At the DFT-PBEsol level, ordered In$_{0.4}$Ga$_{0.2}$Al$_{0.4}$As (I-4m2) shows a hole eff. mass (directional harmonic avg.) of 0.093 mₑ, a VRH shear modulus G of 33.88 GPa, an aggregate Young's modulus Y (VRH) of 86.47 GPa, an elastic constant C$_{11}$ of 116.8 GPa and an elastic constant C$_{12}$ of 27.47 GPa.

According to PBEsol+DMFT, CrRu$_2$Sn (R-3m) has a computed band gap E$_g$ of 0.00 eV.

According to HISS, YRu2Ge2 (I4/mmm) has a D(E) averaged from about 0.2 eV below to about 0.2 eV above E$_F$ of 0.316 states/eV per atom.

At the EAM (force field) level, ZrAg$_5$ (Cmmm) shows a volume per atom of 17.9 A^3/atom.

According to DFT-PBEsol, MgZn2O3 (P-3m1) has a bulk elastic modulus of 178 GPa.

At the DFT-r2SCAN level, Au$_2$Na$_5$Ag (P-4m2) (remark: doubtful: the cell and its end members may not have kept one structure) shows an alloy formation enthalpy from the I4/mmm parent compounds AuAg$_3$ and AuNa$_3$ of -14.58 meV atom⁻¹.

At the DFT (LDA) level, Ir2Cu2Pd (R-3m) shows a computed band gap E$_g$ of 0.00 eV.

At the HSE12+SOC level, Sc$_2$Ge (P6$_3$/mmc) shows a D(E) averaged from about 0.2 eV below to about 0.2 eV above E$_F$ of 0.868 states/eV per atom.

At the DFT (LDA) level, Co$_2$PdSi$_2$ (P4/mbm) shows a volume per atom of 11.3 A^3/atom.

According to DFT-PBEsol, Al2Se5 (I4/m) has a VRH shear modulus G of 23.92 GPa, an aggregate Young's modulus Y (VRH) of 55.41 GPa, an elastic constant C$_{11}$ of 59.06 GPa, an elastic constant C$_{12}$ of -6.13 GPa, an elastic constant C$_{13}$ of 14.05 GPa and an elastic constant C$_{33}$ of 100.2 GPa.

At the DFT-r2SCAN level, Al$_5$N$_4$As (I-4m2) shows a computed band gap E$_g$ of 0.00 eV.

At the rVV10 level, ordered TiS$_{1.5}$Te$_{0.5}$ (P3m1) shows a bulk elastic modulus of 39 GPa.

According to r2SCAN+D3(BJ), AgLa2C3O9F (P-6m2) (remark: without LO-TO splitting) has an ω$_{max}$(Γ) of 1472 cm⁻¹.

According to MACE-MPA-0 (machine-learned potential), Cs2TeO3 (P321) has a volume per atom of 28.2 A^3/atom.

According to PBEsol+D3, ordered Ca$_2$MgSb$_{1.5}$As$_{0.5}$ (Cm) (remark: doubtful: it includes the strain energy of another functional's geometry) has a formation energy from the elements of -0.95 eV per atom.

According to DFT-PBEsol, In$_2$Al$_2$N$_3$P (Pmm2) has a lowest optical-branch frequency at the BZ center (negative for an imaginary mode) of 78.60 cm⁻¹.

According to DFT-PBEsol, BaMnP (P4/nmm) (remark: without LO-TO splitting) has an ω$_{max}$(Γ) of 390 cm⁻¹.

At the r2SCAN+SOC level, Li$_3$AlP$_2$ (Ibam) shows a volume per atom of 16.4 A^3/atom.

According to DFT-PBEsol, BaPb$_2$MgO (P4/mmm) has a mass density of 7.434 g cm⁻³, an average nearest-neighbor distance ⟨d$_{NN}$⟩ of 2.758 Å, a lattice constant a of 5.093 Å, a c lattice constant of 5.099 Å and an average of the 2 shortest interatomic distances from the Pb site of 2.546 Å.

At the SOGGA level, aluminum niobate (I4$_1$md) shows a formation energy from the elements of -2.82 eV per atom.

Experiment gives ZnCN2 (I-42d) a volume of 13.16 Å³/atom (293 K, diffraction). According to MS-B86bl, zinc cyanamide (C2/m) has a volume per atom of 11.0 A^3/atom.

According to Tersoff (force field), hexagonal-diamond germanium (P6$_3$/mmc) (sheared by +1.5% between the [0001] and [11-20] axes) has an energy relative to the unstrained structure of 0.851 meV atom⁻¹ and a shearing stress (τ) of 0.803 GPa.

According to SevenNet-l3i5 (machine-learned potential), Rh$_2$IrSb (I4/mmm) (at the lattice parameters of Rh$_2$CoSb) (remark: without LO-TO splitting) has an ω$_{max}$(Γ) of 174 cm⁻¹.

At the DFT-HSE06 level, Hf$_2$ZrGa$_3$ (Cmmm) shows a bulk elastic modulus of 116 GPa.

According to DFT-PBEsol, ordered Rb$_{0.5}$Li$_{0.5}$I (Cmcm) has a computed band gap E$_g$ of 3.75 eV.

According to DFT-r2SCAN, SrPb$_2$SnTe$_4$ (P2/m) (at the lattice parameters of CaPb$_2$SnTe$_4$) (remark: without LO-TO splitting) has an ω$_{max}$(Γ) of 138 cm⁻¹.

At the DFT-HSE06 level, RbKO (F-43m) shows a volume per atom of 24.0 A^3/atom.

At the HISS level, Pt$_3$Hg$_2$ (P-3m1) (remark: without LO-TO splitting) shows an ω$_{max}$(Γ) of 166 cm⁻¹.

Experimentally, LaBO3 (Pnma) has a refractive index of 1.8 (powder, at 589 nm, least principal value, grain immersion in white light). According to HSE06+BSE, H-lanthanum borate (remark: doubtful) has a binding energy E$_{bind}$ of the lowest momentum-direct exciton of 0.925 eV and a n(589 nm) with excitonic effects of 1.896.

According to MACE-MPA-0 (machine-learned potential), SrRuO3 (I4/mcm) (+2% uniaxial strain along [001], other dimensions held) has an energy relative to the unstrained structure of 3.664 meV atom⁻¹ and a tension-positive uniaxial stress of 4.484 GPa.

According to DFT-HSE06, CaC$_2$N$_2$Se$_2$ (C2/c) has a mean nearest-neighbor distance d$_{NN}$(Se) of 1.777 Å.

At the DFT-HSE06 level, VW$_2$CN$_2$ (C2) (pressurized to 15 GPa) shows a computed band gap E$_g$ of 0.00 eV.